Simulation summary

La2PdCuGe2 (P-6m2) was studied in hybrid DFT (HSE06) (remark: without LO-TO splitting), where its highest phonon wavenumber at q = 0 (without LO–TO splitting) equals 220 cm⁻¹.
LaCo2Sn2B (P4/mmm) (fixed LaCo2Ga2B cell) was studied in DFT (r2SCAN) (remark: without LO-TO splitting), where its highest phonon wavenumber at q = 0 (without LO–TO splitting) equals 508 cm⁻¹.
Cs2AgPbF6 (Fm-3m) was studied in DFT (r2SCAN), where its DOS within ~0.2 eV of EF equals 0.154 states/eV per atom.
Within SOGGA, Ca2In4S5O3 (Cm) is found to have an effective mass of electrons of 0.24 mₑ.
CdZn4Se3Te2 (R3m) was studied in Stillinger-Weber (force field), where its arithmetic mean of the Voigt and Reuss shear moduli equals 27.53 GPa, its modulus of elasticity (Hill average) equals 72.61 GPa, its stiffness matrix element C11 equals 119.0 GPa, its stiffness matrix element C12 equals 54.52 GPa, its stiffness matrix element C13 equals 41.46 GPa and its stiffness matrix element C33 equals 95.46 GPa.
Within DFT (PBEsol), 6H-carborundum (P63mc) (biaxial ε∥ = +2%, (11-20) plane) is found to have a mean atomic volume of 10.7 Å³ per atom. In the lab, unstrained SiC (6-layer polytype, P63mc) shows a volume of 10.36 Å³/atom (diffraction).
Rb4Pt2S2TeSe (Cm) was studied in DFT (PBEsol) (remark: doubtful), where its effective mass of electrons equals 0.59 mₑ.
Mg3ZnTe4 (P-43m) (biaxial ε∥ = +3%, (111) plane) was studied in DFT (PBEsol) (remark: without LO-TO splitting), where its highest phonon wavenumber at q = 0 (without LO–TO splitting) equals 261 cm⁻¹.
Al3P2Sb (Cm) was studied in AM05, where its theoretical smallest direct gap equals 0.800 eV.
In3AlAs4 (Pmm2) was studied in DFT (PBEsol), where its maximum zone-centre phonon frequency ω_max of the modelled cell equals 339.2 cm⁻¹.
CsRbSrTe2O8 (R3m) was studied in DFT (r2SCAN) (remark: without LO-TO splitting), where its highest phonon wavenumber at q = 0 (without LO–TO splitting) equals 848 cm⁻¹.
CuPbAsO4 (P-1) (biaxial ε∥ = +0.75%, (001) plane) was studied in DFT (PBEsol), where its frequency of the lowest Γ-point optical mode (negative values denote imaginary frequencies) equals 47.71 cm⁻¹ and its static refractive index n(0) averaged over directions equals 2.190.
Within MS2, MgHgSnPbP4 (I-4) (remark: doubtful: it includes the strain energy of another functional's geometry) is found to have a ΔEf of -0.08 eV atom⁻¹.
CdZn3Se3Te (R3m) was studied in DFT (PBEsol), where its stiffness matrix element C13 equals 35.27 GPa, its stiffness matrix element C33 equals 98.13 GPa, its stiffness matrix element C44 equals 19.74 GPa, its ν (Hill average) equals 0.323, its longitudinal wave speed cL in a polycrystal equals 3.970 km s⁻¹ and its isotropic aggregate VS equals 2.031 km s⁻¹.
Within DFT (LDA), LiLuC2O6 (R-3) (remark: doubtful: it includes the strain energy of another functional's geometry) is found to have a ΔEf of -2.39 eV atom⁻¹.
MgCdZn3O5 (Imm2) was studied in hybrid DFT (HSE06), where its ΔEf equals -1.65 eV atom⁻¹.
Within DFT (r2SCAN), zinc-blende ZnS (biaxial ε∥ = -3%, (111) plane) is found to have a theoretical band gap Eg of 2.74 eV. In experiments on unstrained ZnS (sphalerite, F-43m), the band gap is 3.6 eV (at Γ).
Al2O3 (P63/mmc) was studied in DFT (PBEsol), where its frequency of the lowest Γ-point optical mode (negative values denote imaginary frequencies) equals 154.0 cm⁻¹, its orientation-averaged phonon thermal conductivity at 300 K equals 15.87 W/(m K), its κL perpendicular to c at 300 K equals 15.43 W/(m K), its c-axis lattice thermal conductivity at 300 K equals 16.73 W/(m K) and its directionally averaged lattice thermal conductivity at 300 K without isotope scattering equals 15.88 W/(m K). Measurements on Al2O3 (corundum, R-3c) find a thermal conductivity of 38.9 W/(m K) (along c, 298 K). Measurements on Al2O3 (phase not stated) find a thermal conductivity of 40 W/(m K) (273.2 K, typical value). Measurements on Al2O3 (sapphire, R-3c) find a thermal conductivity of 30.3 W/(m K) (single crystal, in the basal plane, 298 K).
In4GaP2Sb3 (R3m) was studied in DFT (LDA), where its mean atomic volume equals 28.9 Å³ per atom.
beta-Si3N4 (P63/m) (+3.38% shear strain between [0001] and [11-20]) was studied in hybrid DFT (HSE06), where its average nearest-neighbor distance equals 1.730 Å, its smallest first-neighbour distance of silicon equals 1.728 Å and its longest Si bond length in the first coordination shell equals 1.738 Å.
Within hybrid DFT (HSE06), Li2ZnGeTe2Se2 (P1) is found to have a theoretical band gap Eg of 2.21 eV.
Within SevenNet-l3i5 (machine-learned potential), Lu3ScN2O3 (Cm) is found to have an isotropic aggregate VS of 2.441 km s⁻¹ and a ΘD (elastic) of 335.4 K.
Within DFT (r2SCAN), molybdenum triselenide (Im-3) is found to have a volumetric mass density of 6.295 g/cm^3, an average nearest-neighbor distance of 2.487 Å, a cell parameter a of 8.889 Å and an average distance from Mo to its 6 nearest neighbors of 2.487 Å.
Mn2FeCoAl8 (I4/mmm) was studied in DFT (r2SCAN) (remark: doubtful), where its mean atomic volume equals 13.3 Å³ per atom.